Task: estimate the PBE0@PBE result for BaAlGeH [P3m1] (+0.8% uniaxial strain along [0001]).
Answer: theoretical Eg (direct) 2.148 eV

Task: estimate the HSEsol result for the yttrium scandium aluminum nitride YScAlN3 [P3m1, No. 156] (-3% biaxial strain parallel to (0001)).
Answer: theoretical Eg (direct) 2.374 eV

Q: What does GGA-PBEsol give for wolframite InTaO4?
A: The theoretical Eg (direct) is 3.803 eV.

Task: estimate the HSE06@PBE result for delafossite AgInO2.
Answer: theoretical Eg (direct) 2.528 eV
In experiments on it, the smallest direct gap is 3.0 eV (3-layer polytype, powder, diffuse reflectance).

Task: estimate the HSE06@PBE result for β-cristobalite SiO2 [I-42d, No. 122] ((110) biaxial strain, ε∥ = -4.5%, ε⊥ = 0).
Answer: theoretical Eg (direct) 8.095 eV
Experimentally, unstrained SiO2 (P42/mnm) has an optical gap of 8.75 eV (single crystal, 290 K, optical absorption threshold).

Task: estimate the GW (G0W0 from PBE) result for zinc-blende AlAs [F-43m] (+1% uniaxial strain along [001], other dimensions held).
Answer: theoretical Eg (direct) 2.856 eV
As measured, unstrained AlAs (F-43m) has a smallest direct gap of 3.02 eV (at room temperature).

Task: estimate the PBE0 result for GaAl2NP2 [P3m1, No. 156] (-1.5% biaxial strain parallel to (0001)).
Answer: theoretical Eg (direct) 1.515 eV

Task: estimate the GW (G0W0 from LDA) result for LiH [Fm-3m].
Answer: theoretical Eg (direct) 4.617 eV